Computed values

N12 gives IrBaTe (P6̄m2) a volume per atom of 28 Å³/atom.
r2SCAN predicts that Zr8Pd (I4/mmm) (on the lattice of Ta8Pd) has a density of states within about 0.2 eV of the Fermi energy of 1.209 states/eV per atom.
PBEsol gives PbMgF₆ (R3̄) a formation energy per atom of -2.5 eV atom⁻¹.
r2SCAN50 gives LiBr2 (P-1) a computed electronic band gap of 5.7 eV.
PBEsol gives Cd₃PbSeS₃ (Cm) a formation energy per atom of -0.5 eV atom⁻¹.
LDA predicts that Au₃Fe (Pmmn) has a net magnetic moment μ of 0.8 μB/atom. Experiment gives Au3Fe (alloy, Fm-3m) a saturation moment per atom of 0.725 μB.
rSCAN gives CaLaPd (I4mm) a formation energy per atom of -0.5 eV atom⁻¹.
PBEsol gives ZrZn₂N₂ (P3̄m1) a lowest optical phonon frequency at Γ (imaginary shown as negative) of 54.81 1/cm.
SCAN+rVV10 predicts that Pt₂ZrHfSe₄Te₄ (Cm) has a volume per atom of 26 Å³/atom.
PBEsol predicts that ZnO (I4cm) (-4.5% biaxial strain in the (110) plane, other dimensions held) has a computed Eg (direct) of 1.090 eV. Experiment gives unstrained ZnO (wurtzite, P63mc) a band gap of 3.37 eV.
PBEsol+D3 predicts that Mg₅CaP₄ (P3̄m1) has an electron band mass of 0.40 m0.
r2SCAN gives NbTlO₄ (P2/c) (remark: doubtful) a hole effective mass mh* harmonically averaged over directions of 1.399 m0.
PBEsol+D3 predicts that Al₂S₂Se (Imm2) (remark: doubtful: it includes the strain energy of another functional's geometry) has a formation energy per atom of -1.0 eV atom⁻¹.
MS-PBEl gives AlZnLa (C2/m) (remark: doubtful: it includes the strain energy of another functional's geometry) a formation energy per atom of -0.4 eV atom⁻¹.
SevenNet-0 (machine-learned potential) predicts that PbAgRbF₆ (P312) has an arithmetic mean of the Voigt and Reuss shear moduli of 5.65 GPa, a modulus of elasticity (Hill average) of 15.19 GPa, a single-crystal elastic constant C11 of 34.65 GPa, a single-crystal elastic constant C12 of 23.96 GPa, a single-crystal elastic constant C13 of 12.71 GPa and a single-crystal elastic constant C33 of 12.55 GPa.
PBEsol gives WC-type ZrTe (+2.4% biaxial strain in (101̄0), no Poisson relaxation) a lowest optical phonon frequency at Γ (imaginary shown as negative) of 184.8 1/cm.